Task: estimate the GGA-PBE result for SrZrTe₃ in #194 (remark: doubtful).
Answer: density of states within about 0.2 eV of the Fermi energy 0.426 states/eV per atom

Task: estimate the optB88-vdW result for beta-Bi₂Pd.
Answer: density of states within about 0.2 eV of the Fermi energy 0.456 states/eV per atom, mean carrier speed at the Fermi energy 8.244 10⁵ m/s, modulus of rigidity (Hill average) 12.90 GPa, E_Hill 35.66 GPa, C11 80.82 GPa and C12 49.06 GPa

Q: What does r2SCAN+D3(BJ) give for CdSnAs2 in R-3m?
A: The density of states within about 0.2 eV of the Fermi energy is 0.520 states/eV per atom, the mean carrier speed at the Fermi energy is 7.433 10⁵ m/s, the modulus of rigidity (Hill average) is 31.96 GPa, the E_Hill is 84.11 GPa, the ΔE (vs. I4̄2d phase) is 134.1 meV/atom and the VRH Poisson's ratio is 0.316.
In the lab, CdSnAs2 (I-42d) shows a Young's modulus of 75.3 GPa.

Task: estimate the r2SCAN+SOC result for rock-salt tantalum mononitride (remark: doubtful).
Answer: density of states within about 0.2 eV of the Fermi energy 0.367 states/eV per atom

Task: estimate the GGA-PBE result for a sheet of tungsten telluride (WTe₂) (+2% uniaxial strain in its plane, at right angles to a shortest lattice vector).
Answer: density of states within about 0.2 eV of the Fermi energy 0.201 states/eV per atom

Task: estimate the GGA-PBE result for AlCu in #123 (on the lattice of CuNi).
Answer: density of states within about 0.2 eV of the Fermi energy 0.310 states/eV per atom

Task: estimate the WC result for FeB-type zirconium monosilicide (on the lattice of ZrGe).
Answer: density of states within about 0.2 eV of the Fermi energy 0.260 states/eV per atom

Task: estimate the GGA-PBEsol result for RuPt in P-6m2 (at 4 GPa).
Answer: density of states within about 0.2 eV of the Fermi energy 1.330 states/eV per atom and mean carrier speed at the Fermi energy 3.717 10⁵ m/s

Task: estimate the r²SCAN result for tetragonal WSi2 in I4/mmm.
Answer: density of states within about 0.2 eV of the Fermi energy 0.077 states/eV per atom

Task: estimate the LDA+SOC result for Ti₂TaVSi₄ in #47 (+0.75% uniaxial strain along [010]).
Answer: density of states within about 0.2 eV of the Fermi energy 0.548 states/eV per atom

Task: estimate the AM05 result for A15 trivanadium silicide.
Answer: density of states within about 0.2 eV of the Fermi energy 1.507 states/eV per atom

Task: estimate the LDA result for Ba₂TiNbO₆ in #123.
Answer: density of states within about 0.2 eV of the Fermi energy 0.208 states/eV per atom

Task: estimate the GGA-PBE result for CoPdGe2 in P21 (on the lattice of RuPdGe2).
Answer: density of states within about 0.2 eV of the Fermi energy 0.515 states/eV per atom

Q: What does r²SCAN give for ordered PbGe₀.₅Si₀.₅ in #12?
A: The density of states within about 0.2 eV of the Fermi energy is 0.351 states/eV per atom.

Q: What does r2SCAN+D3(BJ)-ATM give for TiSnTe₄ in #10 (-1% uniaxial strain along [010])?
A: The density of states within about 0.2 eV of the Fermi energy is 0.359 states/eV per atom, the energy difference ΔE with respect to the unstrained lattice is 0.659 meV/atom and the tension-positive uniaxial stress is -0.790 GPa.

Q: What does r²SCAN give for CoPtNi₂Si₄ in #6 (+1.6% uniaxial strain along [100])?
A: The density of states within about 0.2 eV of the Fermi energy is 0.264 states/eV per atom.

Q: What does GGA-PBEsol give for Pt₂Ga₃ in #164?
A: The density of states within about 0.2 eV of the Fermi energy is 0.228 states/eV per atom, the unscreened plasma energy averaged over polarisation directions is 5.158 eV, the ab-plane unscreened plasma frequency is 5.635 eV, the ħω_p,c is 4.039 eV, the direction-averaged resistivity scaling figure of merit (ρ_0λ) is 16.80 10⁻¹⁶ Ω m² and the in-plane ρ_0 × λ (⊥ c) is 14.46 10⁻¹⁶ Ω m².

Q: What does GGA-PBEsol give for Sr₂TiRuO₆ in #123 (+1.5% uniaxial strain along [100])?
A: The density of states within about 0.2 eV of the Fermi energy is 0.367 states/eV per atom.

Q: What does BLYP give for IrCu in #166?
A: The density of states within about 0.2 eV of the Fermi energy is 1.167 states/eV per atom and the mean carrier speed at the Fermi energy is 3.753 10⁵ m/s.

Task: estimate the r²SCAN result for KLaHfNbO₆ in #216 (at 2.5 GPa).
Answer: density of states within about 0.2 eV of the Fermi energy 0.249 states/eV per atom

Q: What does GGA-PBE give for Nb₂MnSi₆ in #21?
A: The density of states within about 0.2 eV of the Fermi energy is 0.271 states/eV per atom, the spin polarization around the Fermi energy is -49.59 % and the largest local spin magnetic moment μ_spin is 0.948 μB.

Q: What does GGA-PBE give for TaAg₂ in #139 (at 9 GPa)?
A: The density of states within about 0.2 eV of the Fermi energy is 0.670 states/eV per atom and the mean carrier speed at the Fermi energy is 5.961 10⁵ m/s.

Q: What does GGA-PBE give for NbTa2C2Si in P-3m1 (on the lattice of ZrTa2C2Si)?
A: The density of states within about 0.2 eV of the Fermi energy is 0.582 states/eV per atom.

Task: estimate the GGA-PBE result for MnP-type platinum silicide.
Answer: density of states within about 0.2 eV of the Fermi energy 0.244 states/eV per atom

Task: estimate the rev-vdW-DF2 result for GaBNSb in P3m1.
Answer: density of states within about 0.2 eV of the Fermi energy 0.340 states/eV per atom

Q: What does r²SCAN give for TaNbHfN3 in Amm2?
A: The density of states within about 0.2 eV of the Fermi energy is 0.416 states/eV per atom.

Task: estimate the GGA-PBE result for Fe₂GaSb in #4 (-2.4% biaxial strain in the (001) plane, other dimensions held).
Answer: density of states within about 0.2 eV of the Fermi energy 0.845 states/eV per atom, spin polarization around the Fermi energy -61.14 %, largest local spin magnetic moment μ_spin 1.671 μB and average in-plane stress (tensile positive) -7.376 GPa

Q: What does GGA-PBE give for ordered Ta₁.₅Nb₁.₅Si in #155?
A: The density of states within about 0.2 eV of the Fermi energy is 1.118 states/eV per atom.

Q: What does GGA-PBE give for W₆RhPt in #123?
A: The density of states within about 0.2 eV of the Fermi energy is 0.889 states/eV per atom.

Q: What does r²SCAN give for a sheet of FeSe (remark: doubtful)?
A: The density of states within about 0.2 eV of the Fermi energy is 0.647 states/eV per atom.

Q: What does LDA give for shandite-type Rh₃Pb₂Se₂?
A: The density of states within about 0.2 eV of the Fermi energy is 0.473 states/eV per atom.

Task: estimate the GGA-PBEsol result for MnCoGe in #194.
Answer: density of states within about 0.2 eV of the Fermi energy 0.760 states/eV per atom, spin polarization around the Fermi energy -7.03 % and largest local spin magnetic moment μ_spin 2.449 μB
When it is measured, the ordered moment is 2.4 μB (hexagonal Ni2In-type, for Mn, NMR).